DFT results

CoHfNiSi3 (R3m, no. 160); r2SCAN; volume 14 Å³/atom
As2In4PSb (I-4, no. 82), under biaxial strain of +2% in the (001) plane; PBEsol+D3; volume 29 Å³/atom
BaCdOPo (P63mc); PBEsol; volume 29 Å³/atom
As4BeMgPb2 (I-4, no. 82); SevenNet-l3i5 (machine-learned potential); volume 27 Å³/atom
AgNCO (R-3), at 4 GPa; r2SCAN; volume 15 Å³/atom; vs experiment: AgNCO (R-3) at ambient pressure: volume 16.27 Å³/atom (diffraction)
Cs2FI3V (Immm, no. 71), +3% [010] uniaxial strain; PBEsol; volume 36 Å³/atom
chalcopyrite MgP2Si; r2SCAN+D3(BJ)-ATM; volume 21 Å³/atom; vs experiment: volume 20.65 Å³/atom (diffraction)
Hg8S6SeTe (Pm, no. 6); SOGGA; volume 27 Å³/atom
NiPbZr2 (P2_1/m, no. 11); PBEsol; volume 20 Å³/atom
Mg2SeTe (P4/mmm, no. 123); r2SCAN; volume 24 Å³/atom
BiMg2O6Sb (R-3, no. 148); r2SCAN+D3(BJ); volume 13 Å³/atom
YGaAl2N4 (Pmm2), +1.2% uniaxial strain along [010]; PBEsol; volume 12 Å³/atom
Br3K (P-1, no. 2); PBEsol; volume 38 Å³/atom
CaCdGe (P4/nmm, no. 129); r2SCAN; volume 24 Å³/atom
Hg7S2Se3Te2 (R3m, no. 160); Stillinger-Weber (force field); volume 29 Å³/atom
O6PbSnTi2 (Amm2, no. 38), under biaxial strain of +3.6% in the (001) plane; PBEsol; volume 13 Å³/atom